Calculated properties

orthorhombic Ag2S(100) (Cmcm), 6.9 Å film by DFT (PBE) => electron affinity 3.87 eV [expt.: Ag2S (P21/c): electron affinity = 3.66 eV]
monoclinic HfTiGe2Te8 (Cm), sheet, 2 layers by r²SCAN+rVV10 => electron affinity 4.34 eV
orthorhombic Si2P2S(010) (Cmc2_1), 12.5 Å film by HSE06 hybrid DFT => electron affinity 4.08 eV
BN (F-43m), (110) surface, 6.4 Å film by DFT (PBEsol) => electron affinity 4.45 eV [expt.: BN (cubic, F-43m): electron affinity = -0.3 eV]
trigonal InAlSbAs(11-20) (P3m1), 19.7 Å film by r²SCAN+D3(BJ)-ATM => electron affinity 4.16 eV
ZnGeO3 ilmenite(11-20), 10.0 Å film by HSE06@PBE (remark: doubtful: the cells may differ in a second way, such as a distortion that only some of them made, so their differences needn't come from the stated change) => electron affinity 5.11 eV
monoclinic ScInN2(100) (C2/m), 13.7 Å film by DFT (PBE) => electron affinity 2.63 eV
zinc-blende SiGe(110), 7.9 Å film, hydrogen-capped by revPBE => electron affinity 3.23 eV
orthorhombic GeSi5(100) (Imm2), 5.8 Å film, hydrogen-capped by HSE06 hybrid DFT => electron affinity 3.05 eV
orthorhombic Ta2O5(010) (Cmmm), 6.5 Å film by DFT (PBE) => electron affinity 3.48 eV [expt.: Ta2O5 (phase not stated): electron affinity = 3.3 eV]
SrF2, (110) film, about 8 Å thick, with Ba for the outermost Sr by optB88-vdW => electron affinity 0.97 eV
orthorhombic MgZnO2(100) (Pmn2_1), 9.9 Å film by PBE+D3 => electron affinity 3.85 eV
α-SnSe (Pnma), sheet, 1 layer by HSE06 hybrid DFT (remark: doubtful: the step to a band edge, which was taken from another method's bands, may not hold here) => electron affinity 3.22 eV [expt.: SnSe (orthorhombic (GeS-type, Pnma)): electron affinity = 4.03 eV ((100) face, photoemission plus optical absorption)]
tetragonal Cs5ClBr4(100) (I4/m), 11.3 Å film by DFT (PBE) => electron affinity 0.68 eV
monoclinic W2S3Se (Cm), sheet, 1 layer by DFT-LDA (remark: doubtful) => electron affinity 3.77 eV
tetragonal AgInSe2(110), 8.8 Å film by LAK => electron affinity 4.42 eV
Cs3Rb3Cl3IBr2 (Cmm2), (100) surface, 8.7 Å film by DFT (PBEsol) => electron affinity 1.37 eV
trigonal B2AlP2As(11-20) (P3m1), 3.5 Å film by HSE06 hybrid DFT => electron affinity 3.82 eV
rutile-type SiO2(110), 5.9 Å film by DFT-LDA => electron affinity 4.40 eV [expt.: SiO2 (amorphous): electron affinity = 0.9 eV (298 K)]
brucite-type H2ZnO2, sheet, 2 layers by PBEsol+D3(BJ)+U => electron affinity 1.34 eV
theta-Al2O3(100) (C2/m), 11.6 Å film by DFT (PBE) => electron affinity 2.62 eV [expt.: Al2O3 (phase not stated): electron affinity = 1.92 eV]
Ga2In3As5 (R3m), (11-20) surface, 8.4 Å film by r2SCAN meta-GGA => electron affinity 3.87 eV
Ge(111), 9.8 Å film, hydrogen-capped by DFT (PBEsol) => electron affinity 4.02 eV
monoclinic GeSiN2O(001) (P2_1), 14.4 Å film by HSE06 hybrid DFT => electron affinity 3.17 eV
ScAlN2 (R-3m), (10-10) surface, 4.4 Å film by DFT (PBE) => electron affinity 3.06 eV
orthorhombic Nb2O5(010) (Pmmn), 19.3 Å film by DFT-LDA => electron affinity 4.91 eV [expt.: Nb2O5 (phase not stated): electron affinity = 4.33 eV]
ScCuS2 (P3m1), (11-20) surface, 7.5 Å film by DFT (PBE) => electron affinity 3.62 eV
alpha-GeSe, sheet, 1 layer by optB88-vdW => electron affinity 3.53 eV [expt.: GeSe (Pnma): electron affinity = 4.27 eV (ionisation energy less the band gap)]
orthorhombic TlI, sheet, 1 layer by rev-vdW-DF2 => electron affinity 2.66 eV [expt.: TlI (Cmcm): electron affinity = 3 eV]
trigonal Ga2SeS (P3m1), sheet, 2 layers by revPBE+D3 (remark: doubtful) => electron affinity 3.88 eV
Cd2AsBr (P3m1), (11-20) surface, 8.3 Å film by PBE+D3(BJ) => electron affinity 4.46 eV
cubic CeO2(111), 12.5 Å film by DFT (PBEsol) => electron affinity 4.40 eV [expt.: CeO2 (Fm-3m): electron affinity = 4 eV (from conduction band minimum versus vacuum)]